Compound	Space group	System	expt.	Theory	Remark	Result
intermetallic La₂HfRh₄Pb₃	#115	-	-	DFT (r2SCAN)	-	volume per atom 22.7 Å³ per atom
Au₂I₄BrCl	#6	-	-	DFT (r2SCAN)	doubtful	hole effective mass mh* harmonically averaged over directions 0.709 m₀
TiSn₃O₈ (titanium tin oxide)	#71	+2% biaxial strain in the (001) plane	-	DFT (r2SCAN)	doubtful: two programs disagree under PBEsol	E_strain 14.91 meV atom⁻¹
intermetallic Ti₂TaNi	#40	-	-	DFT (PBEsol)	-	formation enthalpy -0.19 eV/atom
intermetallic Ta₂Cr₃Ru	#166	-	-	MACE-MPA-0 (machine-learned potential)	-	formation enthalpy -0.15 eV/atom
C₇H₄NiO₂S₇	#15	at 2 GPa	-	DSH	-	theoretical minimum direct band gap 0.980 eV
Al₇As₄Sb₃	#146	+2.4% uniaxial strain along [0001]	-	mTASK	-	CBM effective mass 0.32 m₀
HfTiSi (hafnium titanium silicide)	#129	-	-	r2SCAN+rVV10	-	density of states within about 0.2 eV of the Fermi energy 0.749 states/eV per atom
CoNiGa2	P4mm	-	-	DFT (r2SCAN)	-	volume per atom 11.7 Å³ per atom
C₂H₄N₂O₂	#14	-	-	r2SCAN+D3(BJ)	-	hole effective mass mh* harmonically averaged over directions 2.644 m₀
Y₆In₃O₂ (yttrium indium oxide)	#139	+2.4% biaxial strain in the (001) plane, other dimensions held	-	r2SCAN+D3(BJ)-ATM	-	density of states within about 0.4 eV of the Fermi energy 0.474 states/eV per atom; E_strain 13.89 meV atom⁻¹; average of the two in-plane principal stresses (tension taken as positive) 3.619 GPa
CsRbVF2Br4	I-4m2	-	-	DFT (PBEsol)	-	total magnetic moment per atom 0.11 μB per atom
Ba₃Y₄O₉ (barium yttrium oxide)	#146	+2.4% biaxial strain in the (0001) plane, other dimensions held	unstrained Ba3Y4O9 (R3): band gap 5.59 eV (powder, diffuse reflectance)	hybrid DFT (HSE06)	-	theoretical minimum direct band gap 4.740 eV
TiIrGa	P63/mmc	-	-	PBEsol+DMFT	-	theoretical electronic band gap 0.00 eV
RhSbTe	Pmn21	-	-	WC	-	density of states within about 0.2 eV of the Fermi energy 0.194 states/eV per atom
intermetallic HfTi₂Zn₂Al₂	#12	-	-	DFT (PBEsol)	-	density of states within about 0.4 eV of the Fermi energy 0.746 states/eV per atom
rhombohedral LaAlO3	R-3c	-	-	DFT-LDA	-	CBM effective mass 0.74 m₀
PNbO₄	#15	-	-	hybrid DFT (HSE06)	-	theoretical electronic band gap 3.37 eV
HfPtO4	I41md	-	-	DFT-LDA	doubtful: it includes the strain energy of another functional's geometry	formation enthalpy -2.29 eV/atom
Cd₃Zn₅Te₈ (cadmium zinc telluride)	#160	at 4.5 GPa	-	DFT (r2SCAN)	-	theoretical minimum direct band gap 1.498 eV
NbW₃S₅Te₃	#156	+3% biaxial strain in the (0001) plane	-	r2SCAN+D3(BJ)	-	density of states within about 0.4 eV of the Fermi energy 0.242 states/eV per atom; E_strain 24.26 meV atom⁻¹; average of the two in-plane principal stresses (tension taken as positive) 6.170 GPa
Co3Pd5	P4/mmm	-3% biaxial strain in the (001) plane	-	DFT (PBEsol)	-	total magnetic moment per atom 0.90 μB per atom
BaNdMn₂O₅ (barium neodymium manganese oxide)	#123	-	-	MS-B86bl	doubtful: it includes the strain energy of another functional's geometry	formation enthalpy -2.37 eV/atom
intermetallic AgCu₄NiSn₂	#25	-2% uniaxial strain along [010]	-	DFT (r2SCAN)	-	density of states within about 0.2 eV of the Fermi energy 0.333 states/eV per atom; E_strain 2.109 meV atom⁻¹; uniaxial tensile stress (negative in compression) -2.429 GPa
KTlAu₂I₄ (potassium thallium gold iodide)	#23	-	-	hybrid DFT (HSE06)	-	theoretical minimum direct band gap 3.546 eV
Hf3Zr2RuN6	P3m1	-	-	rSCAN	doubtful: it includes the strain energy of another functional's geometry	formation enthalpy -1.47 eV/atom
Mg₂SeS	#115	-2% uniaxial strain along [100]	-	mBEEF	-	volume per atom 24.1 Å³ per atom
Ba₂Cu₂AsSbF₂	#99	-	-	LAK	-	density of states within about 0.2 eV of the Fermi energy 0.342 states/eV per atom
GaAs₅ (gallium arsenide)	#9	at 4 GPa	-	LDA+SOC	-	density of states within about 0.4 eV of the Fermi energy 0.334 states/eV per atom
Pt₃Te₂ (platinum telluride)	#155	-	-	DFT-LDA	-	density of states within about 0.2 eV of the Fermi energy 0.312 states/eV per atom
ZrSn₅N₈ (zirconium tin nitride)	#166	-	-	PET-OMat-S (machine-learned potential)	-	formation enthalpy -0.09 eV/atom
intermetallic RhAl₅Ir₃	#44	-	-	DFT (PBEsol)	-	density of states within about 0.2 eV of the Fermi energy 0.411 states/eV per atom